Calculated properties

Ta2NbW3C4 (space group Pm) by mBEEF -> electronic DOS in a window of about ±0.4 eV centered on the Fermi energy 0.426 states/eV per atom
MnGa4 (space group Im-3m), +1% biaxial strain in the (111) plane by LDA -> electronic DOS in a window of about ±0.4 eV centered on the Fermi energy 0.366 states/eV per atom, maximum local spin moment 1.419 μ_B; vs experimental value: unstrained MnGa4 (cubic PtHg4 type, Im-3m): ordered moment 0.8 μB (for Mn, 1.5 K, neutron powder diffraction)
Ti₃FeIrGa₃ (space group P-6) by BEEF-vdW -> electronic DOS in a window of about ±0.4 eV centered on the Fermi energy 0.593 states/eV per atom, ΔE_mix vs. P-62m Ti₃Ir₂Ga₃ and P-62m Ti₃Fe₂Ga₃ -11.85 meV atom⁻¹
MnPt2Ni2 (space group C2/m) by r2SCAN -> electronic DOS in a window of about ±0.4 eV centered on the Fermi energy 0.899 states/eV per atom, spin polarization near E_F -39.48 %, maximum zone-centre phonon frequency ω_max of the modelled cell 345.6 cm^-1, maximum local spin moment 3.689 μ_B
LuCo2Ge2 (space group Fmmm) by optPBE-vdW -> electronic DOS in a window of about ±0.4 eV centered on the Fermi energy 0.696 states/eV per atom
TaNb₅S₆ (space group P-31m), +2% biaxial strain in the (0001) plane by r2SCAN+SOC -> electronic DOS in a window of about ±0.4 eV centered on the Fermi energy 0.608 states/eV per atom, average in-plane normal stress (+ tensile, − compressive) 5.669 GPa
FeNi₃ (space group P4/mmm) by r2SCAN (remark: not the ground state) -> electronic DOS in a window of about ±0.4 eV centered on the Fermi energy 0.835 states/eV per atom, spin polarization near E_F -31.07 %, maximum local spin moment 3.373 μ_B; vs experimental value: FeNi3 (Cu3Au type, Pm-3m): ordered moment 2.97 μB (for Fe, ordered, neutron diffraction)
Au2TeSe (space group Cmc21) by HSE06 (remark: doubtful: it relaxed to a cell whose proportions differ from the given one's by over 8%) -> electronic DOS in a window of about ±0.4 eV centered on the Fermi energy 0.215 states/eV per atom, maximum zone-centre phonon frequency ω_max of the modelled cell 181.8 cm^-1
Zr₃TaV₄Ge₄ (space group I4mm) by LDA -> electronic DOS in a window of about ±0.4 eV centered on the Fermi energy 0.510 states/eV per atom
LiRh2Ge (space group Immm) by r2SCAN -> electronic DOS in a window of about ±0.4 eV centered on the Fermi energy 0.257 states/eV per atom
Ca₈SnGeP₂ (space group I4/mmm), at 3 GPa by LDA -> electronic DOS in a window of about ±0.4 eV centered on the Fermi energy 0.378 states/eV per atom
LaPd2Au2Ag (space group Imm2) by HSE06 -> electronic DOS in a window of about ±0.4 eV centered on the Fermi energy 0.202 states/eV per atom